First-principles data

1. Pt3PdNi2Si6 (Pmm2): PBEsol volume 13 Å³ per atom
2. SrAl5Ga (P4mm): r2SCAN volume 22 Å³ per atom
3. AgGe2P3 (Cc, monoclinic): SevenNet-0 (machine-learned potential) volume 22 Å³ per atom
4. Co2NiCu3 (P3m1): SevenNet-0 (machine-learned potential) volume 11 Å³ per atom
5. CuMo (P4/mmm, tetragonal): MS1 volume 13 Å³ per atom
6. Ti2ZrN3 (C2/m, monoclinic): PBEsol volume 10 Å³ per atom
7. Bi2KRbO4 (C2, monoclinic): SevenNet-0 (machine-learned potential) volume 22 Å³ per atom
8. Co3Fe2Ge (P-3m1, trigonal): PBEsol volume 11 Å³ per atom
9. Y2MgTe4 (C2/m, monoclinic): PBEsol volume 31 Å³ per atom
10. SnTiSe2Te2 (P2/m, monoclinic): r2SCAN+D3(BJ) volume 28 Å³ per atom
11. Hf2NbB6 (P6/mmm): HSE06 volume 10 Å³ per atom
12. half-Heusler NiMnSb (F-43m): PBEsol volume 16 Å³ per atom; vs measured: volume = 17.16 Å³/atom (diffraction)
13. BiSb3Se6 (P21/m, monoclinic): MACE-MPA-0 (machine-learned potential) volume 31 Å³ per atom
14. Sc4C2STe (Amm2, orthorhombic): PBEsol volume 16 Å³ per atom
15. Pt8Zr (I4/mmm, tetragonal): r2SCAN volume 16 Å³ per atom
16. CoCrVNb (I4/mmm, tetragonal): BEEF-vdW volume 14 Å³ per atom
17. WSi2C3 (I-4m2, tetragonal): r2SCAN volume 11 Å³ per atom
18. Ni3Ti5 (Im-3m, cubic): HSE06 volume 14 Å³ per atom
19. CuPdBa2P2 (P-6m2, hexagonal): r2SCAN volume 24 Å³ per atom
20. Ti4BiSb3 (R3): HSE12s volume 20 Å³ per atom
21. AlPtCoMn (F-43m, cubic): SevenNet-0 (machine-learned potential) volume 13 Å³ per atom
22. SnGa2CaO6 (R-3, rhombohedral): PBEsol volume 13 Å³ per atom
23. In2CaSr2As4 (C2/m, monoclinic): HSE06 volume 30 Å³ per atom
24. Ga3PAs2 (Pm): PBEsol volume 22 Å³ per atom